Computed values

Task: estimate the r2SCANh result for C12H4Br4Se2S4 in P-1, No. 2.
Answer: calculated min. direct gap 0.418 eV

Task: estimate the r2SCAN meta-GGA result for cubic CaSiO3 perovskite in Pm-3m, No. 221 (under biaxial strain of -2.25% in the (001) plane).
Answer: effective mass of electrons 0.40 m_0

Task: estimate the DFT (PBEsol) result for NaBiTi2O6 in C2/c.
Answer: bulk elastic modulus 54 GPa

Task: estimate the mTASK result for CdTe in R-3m, No. 166.
Answer: reciprocal of the direction-averaged inverse hole effective mass 0.494 m_0
As measured, CdTe (zincblende, F-43m) has a hole mass of 0.63 m_e (300 K).

Task: estimate the r2SCAN meta-GGA result for TaMo7 in P4/mmm, No. 123 (-2.4% [110] uniaxial strain, lateral dimensions fixed).
Answer: energy relative to the unstrained structure 14.93 meV/atom and longitudinal stress in uniaxial tension (+) or compression (−) -12.46 GPa

Q: What does r2SCAN+D4 give for C4H12Br4CuN2 in C2/c, No. 15 (at a pressure of 6 GPa)?
A: The maximum spin magnetic moment on a single atom is 0.480 Bohr magnetons.

Q: What does DFT (PBEsol) give for Hf2ZrCo4Ge2Si2 in Immm?
A: The bulk elastic modulus is 192 GPa.

Q: What does r2SCAN meta-GGA give for Al7N2P3As2 in R3m?
A: The cell volume per atom is 18.0 Å³ per atom.

Q: What does MACE-MPA-0 (machine-learned potential) give for Zr2GaSe4 in P2/m (remark: without LO-TO splitting)?
A: The highest optical phonon frequency at Γ is 212 cm⁻¹.

Task: estimate the AM05 result for LiSc2BiO6 in R3, No. 146 (under biaxial strain of -2.25% in the (0001) plane).
Answer: reciprocal of the direction-averaged inverse hole effective mass 1.765 m_0

Task: estimate the LAK result for ordered ZnTe0.5Se0.5 in P-4m2, No. 115.
Answer: reciprocal of the direction-averaged inverse hole effective mass 0.284 m_0

Q: What does DFT (PBEsol) give for rutile TaO2 in P42/mnm?
A: The electronic density of states near the Fermi level (within about 0.2 eV) is 0.400 states/eV per atom.

Task: estimate the HSE06 hybrid DFT result for Al4As3N in Pm-3m, No. 221 (remark: doubtful: it includes the strain energy of another functional's geometry).
Answer: formation enthalpy -0.02 eV per atom

Q: What does optB88-vdW give for Ni3Al in Cmmm?
A: The calculated energy gap is 0.00 eV.
In the lab, Ni3Al (phase not stated) shows a band gap of 0 eV (metallic, no gap).

Q: What does r2SCANh give for Ni2SiO4 spinel (-1.5% [111] uniaxial strain)?
A: The maximum spin magnetic moment on a single atom is 1.704 Bohr magnetons.
Experimentally, unstrained Ni2SiO4 (Pnma) has an ordered moment of 2.03 μB (for Ni, 2 K, neutron powder diffraction).

Q: What does B1WC give for beta-InSe in P63/mmc (at 0.5 GPa)?
A: The calculated energy gap is 1.22 eV.
In the lab, InSe (P63/mmc) shows a band gap of 1.34 eV (as the energy of the lowest free exciton, at 17 K, by optical absorption, on a single crystal).

Q: What does r2SCAN meta-GGA give for Sr2Ca2MgCdP4 in Cm, No. 8?
A: The shortest Sr–neighbor distance in the first coordination shell is 3.044 Å and the maximum distance from Sr to its first-shell neighbors is 3.224 Å.

Task: estimate the r2SCAN meta-GGA result for Sc3Ni2Ag in P4/mmm, No. 123 (constrained to the Sc3Pd2Ag lattice).
Answer: C33 111.5 GPa, C44 29.50 GPa, isotropic Poisson ratio (VRH) 0.301, isotropic aggregate V_P 4.594 km s⁻¹, transverse acoustic velocity v_T in polycrystalline form 2.453 km s⁻¹ and Debye characteristic temperature from elastic data 307.7 K

Q: What does SevenNet-l3i5 (machine-learned potential) give for HfCoSi in R-3m, No. 166?
A: The bulk elastic modulus is 146 GPa.

Task: estimate the DFT (PBEsol) result for Pd3In in Pm-3m, No. 221 (under biaxial strain of +2.4% in the (110) plane).
Answer: cell volume per atom 16.1 Å³ per atom

Q: What does MN15 give for W3Se4Te2 in P3m1, No. 156 (at a pressure of 3 GPa)?
A: The calculated energy gap is 2.39 eV.

Q: What does BEEF-vdW give for MnPt3Ni12 in P4/mmm, No. 123?
A: The net magnetization is 0.76 Bohr magnetons per atom.

Task: estimate the BEEF-vdW result for Zr2PdCu in P4/mmm, No. 123 (+1% [110] uniaxial strain).
Answer: calculated energy gap 0.00 eV

Task: estimate the DFT (PBEsol) result for Y3MnAl3SiGe in P-6, No. 174 (magnetic moments reversed on every other (10-10) plane).
Answer: net magnetization 0.00 Bohr magnetons per atom

Q: What does LAK give for Hf3Ga2 in P4/mbm?
A: The electronic density of states near the Fermi level (within about 0.2 eV) is 0.940 states/eV per atom.

Task: estimate the PET-OMAD-S (machine-learned potential) result for HgCd6S3Se4 in R3m, No. 160.
Answer: cell volume per atom 21.3 Å³ per atom

Q: What does r2SCAN meta-GGA give for CuGeF6 in R-3?
A: The lattice constant a is 4.922 Å, the lattice parameter c is 13.29 Å, the ρ is 4.471 g/cc and the average distance from each atom to its closest neighbor is 1.834 Å.

Task: estimate the M06-SX result for Sr2Ta2O7 in Cmc21, No. 36 (under biaxial strain of +3% in the (001) plane, other dimensions fixed).
Answer: calculated min. direct gap 4.866 eV
Measurements on unstrained Sr2Ta2O7 (Cmcm) find a band gap of 4.6 eV.

Q: What does PET-OMAD-S (machine-learned potential) give for In3Al2P3As2 in R3m, No. 160 (remark: without LO-TO splitting)?
A: The highest optical phonon frequency at Γ is 424 cm⁻¹.

Task: estimate the M11 result for SiF4 in I-43m, No. 217 (at a pressure of 2 GPa).
Answer: calculated energy gap 16.16 eV

Task: estimate the AM05 result for FePd4 in I4/m (spins parallel).
Answer: maximum spin magnetic moment on a single atom 3.204 Bohr magnetons

Q: What does PET-OMat-S (machine-learned potential) give for VCu8 in I4/mmm, No. 139?
A: The formation enthalpy is 0.10 eV per atom.